- Sc$_{3}$Al$_{2}$N$_{5}$ (C2/m, monoclinic): GGA-PBEsol unit-cell parameter a 10.14 Å, lattice constant b 3.065 Å, c lattice constant 7.482 Å, density ρ 4.248 g/cm³, mean distance to the closest neighbouring atom 2.102 Å, lattice angle β of the conventional cell 119.6 °
- Sn$_{4}$Ge$_{2}$Se$_{3}$Te$_{3}$ (P3m1, trigonal): GGA-PBEsol unit-cell parameter a 4.219 Å, c lattice constant 20.98 Å, density ρ 6.364 g/cm³, mean distance to the closest neighbouring atom 2.905 Å, minimum first-shell coordination distance d$_{min}$ of Te 2.877 Å, longest Te–X distance (X = first-shell neighbor) 3.221 Å
- Sr$_{2}$Hg$_{2}$CTe (P-6, hexagonal), under 1 GPa: GGA-PBE unit-cell parameter a 7.937 Å, c lattice constant 8.782 Å, density ρ 7.446 g/cm³, mean distance to the closest neighbouring atom 2.884 Å, minimum first-shell coordination distance d$_{min}$ of Te 3.174 Å, longest Te–X distance (X = first-shell neighbor) 3.476 Å
- TlAlF4 (I4/mcm): GGA-PBEsol unit-cell parameter a 5.095 Å, c lattice constant 12.72 Å, density ρ 6.180 g/cm³, mean distance to the closest neighbouring atom 1.988 Å, minimum first-shell coordination distance d$_{min}$ of F 1.786 Å, longest F–X distance (X = first-shell neighbor) 1.833 Å [experiment: a = 5.142, c = 12.807 Å (diffraction); TlAlF4 (phase not stated): density = 6.1 g/cm³]
- Ruddlesden-Popper Ba$_{2}$SnO$_{4}$, (001) biaxial strain, ε = +3%: GGA-PBEsol unit-cell parameter a 4.288 Å, c lattice constant 13.01 Å, density ρ 6.348 g/cm³, mean distance to the closest neighbouring atom 2.229 Å, minimum first-shell coordination distance d$_{min}$ of O 2.043 Å, longest O–X distance (X = first-shell neighbor) 2.144 Å [experiment: Ba2SnO4 (I4/mmm): density = 6.4 g/cm³ (nanostructure, experimental, nanocrystalline powder, hydrostatic in toluene); unstrained Ba2SnO4 (I4/mmm): a = 4.13, c = 13.27 Å (diffraction)]
- NaNbO$_{3}$ (R3m, rhombohedral): GGA-PBE unit-cell parameter a 5.634 Å, c lattice constant 6.971 Å, density ρ 4.261 g/cm³, mean distance to the closest neighbouring atom 2.025 Å, minimum first-shell coordination distance d$_{min}$ of Na 2.558 Å, longest Na–X distance (X = first-shell neighbor) 2.558 Å [experiment: NaNbO3 (lueshite, Pbcm): density = 4.575 g/cm³ (X-ray density)]
- Na$_{3}$Ag$_{3}$CoO$_{4}$ (P6$_{3}$mc, hexagonal): PBE+U unit-cell parameter a 7.711 Å, c lattice constant 6.122 Å
- Co$_{13}$Ga$_{6}$Al$_{7}$ (R-3, rhombohedral): GGA-PBE unit-cell parameter a 14.85 Å, c lattice constant 4.986 Å
- NaP$_{2}$BiSe$_{6}$ (P2$_{1}$, monoclinic): GGA-PBE unit-cell parameter a 7.048 Å, lattice constant b 7.603 Å, c lattice constant 10.03 Å, density ρ 4.747 g/cm³, mean distance to the closest neighbouring atom 2.360 Å, lattice angle β of the conventional cell 92.59 °
- Y$_{2}$CdP$_{2}$Br$_{2}$ (R3m, rhombohedral): r²SCAN unit-cell parameter a 8.246 Å, c lattice constant 20.99 Å, density ρ 4.126 g/cm³, mean distance to the closest neighbouring atom 2.668 Å, minimum first-shell coordination distance d$_{min}$ of P 2.404 Å, longest P–X distance (X = first-shell neighbor) 2.697 Å
- CsLuS$_{2}$O$_{8}$ (C2/m, monoclinic): GGA-PBE unit-cell parameter a 9.394 Å, lattice constant b 5.417 Å, c lattice constant 8.806 Å, density ρ 3.706 g/cm³, mean distance to the closest neighbouring atom 1.690 Å, lattice angle β of the conventional cell 90.53 °
- Mo$_{2}$Re$_{2}$S$_{5}$Se$_{3}$ (Pm, monoclinic): PBE+D3(BJ) unit-cell parameter a 5.523 Å, lattice constant b 3.152 Å, c lattice constant 12.33 Å, density ρ 7.440 g/cm³, mean distance to the closest neighbouring atom 2.423 Å, lattice angle β of the conventional cell 90.35 °
- CuAu-ordered Ga2PAs (P-4m2), -0.5% biaxial strain in the (001) plane: GGA-PBE unit-cell parameter a 3.957 Å, c lattice constant 5.647 Å, density ρ 4.608 g/cm³, mean distance to the closest neighbouring atom 2.416 Å, minimum first-shell coordination distance d$_{min}$ of P 2.401 Å, longest P–X distance (X = first-shell neighbor) 2.401 Å
- delafossite PdCoO$_{2}$ (R-3m, rhombohedral), under 12 GPa: GGA-PBE unit-cell parameter a 2.798 Å, c lattice constant 17.67 Å, density ρ 8.207 g/cm³, mean distance to the closest neighbouring atom 1.906 Å, minimum first-shell coordination distance d$_{min}$ of O 1.882 Å, longest O–X distance (X = first-shell neighbor) 1.979 Å [experiment: PdCoO2 (delafossite 3R, R-3m) at ambient pressure: a = 2.831, c = 17.746 Å (hexagonal setting, powder X-ray diffraction)]
- NaLaTi$_{2}$O$_{6}$ (I-42m, tetragonal), -1.5% [001] uniaxial strain: GGA-PBEsol unit-cell parameter a 5.430 Å, c lattice constant 7.680 Å, density ρ 5.186 g/cm³, mean distance to the closest neighbouring atom 2.044 Å, minimum first-shell coordination distance d$_{min}$ of Ti 1.920 Å, longest Ti–X distance (X = first-shell neighbor) 1.953 Å
- NiCu$_{3}$Al$_{4}$ (P4/mmm, tetragonal), (110) biaxial strain, ε = +1.5%: GGA-PBEsol unit-cell parameter a 2.942 Å, c lattice constant 11.85 Å, density ρ 5.789 g/cm³, mean distance to the closest neighbouring atom 2.517 Å, minimum first-shell coordination distance d$_{min}$ of Al 2.477 Å, longest Al–X distance (X = first-shell neighbor) 3.027 Å